With LDA, we obtain for orthorhombic BaSn in Cmcm a computed band gap of 0.00 eV. Calculations on wolframite-type MgWO4 in P2/c with QSGW yield a computed band gap of 6.28 eV. In experiments on MgWO4 (P2/c), the band gap is 4.95 eV (77 K, excitation threshold of thermally stimulated luminescence). Calculations on tetragonal ordered CuS0.5Te0.5 in I-42d with PBEsol+DMFT yield a computed band gap of 0.00 eV. Calculations on TlLi2BiCl6 in R-3 (at 1 GPa) with HSE yield a computed band gap of 4.13 eV. Calculations on indium(III) nitride (InN) (+1.5% shear deformation between [11-20] and [1-100]) with PBE0 yield a computed band gap of 1.34 eV. In the lab, unstrained InN (P63mc) shows a band gap of 0.7 eV (approximate). Calculations on tetragonal CeSc2In3 in P4/mmm with HISS yield a computed band gap of 0.00 eV. With HSE, we obtain for monoclinic Pb6Cd4Se4TeS5 in Pm (-3% uniaxial strain parallel to [100]) a computed band gap of 0.82 eV. With r²SCAN, we obtain for tetragonal Ir3Co4Ni in P4mm (at the lattice parameters of Ir3Co4Pt) a computed band gap of 0.00 eV. With HSE, we obtain for monoclinic Cd4ZnHgSe5Te in Cm (uniaxial [001] strain of +3%, laterally clamped) a computed band gap of 0.83 eV. Calculations on monoclinic AsOF in P2_1 ((010) plane strained biaxially by -1%) with HSE06+D3(BJ) yield a computed band gap of 4.97 eV. With r2SCAN+rVV10, we obtain for orthorhombic Sc2Mn4SiGeC2 in Amm2 (+6.75% shear deformation between [100] and [001]) a computed band gap of 0.00 eV. With DD-r2SCANH, we obtain for trigonal Sr3Ga3Ge2TaO14 in P321 ((0001) plane strained biaxially by +2%) a computed band gap of 6.84 eV. With GW (G0W0@HSE06), we obtain for tetragonal scandium niobate (ScNbO4) in P-4m2 (at the lattice parameters of YNbO4) a computed band gap of 3.41 eV. When unstrained ScNbO4 (monoclinic wolframite-type, P2/c) is measured, the band gap is 4.8 eV (powder, UV-vis diffuse reflectance). With GGA-PBEsol, we obtain for monoclinic Co4Pd3 in C2/m (in the ferromagnetic phase) a computed band gap of 0.00 eV. With HSEsol, we obtain for Co2Ag2CuRu in C2/m a computed band gap of 0.00 eV. Calculations on NbSn2Te6 in C2/m with HSE yield a computed band gap of 0.00 eV.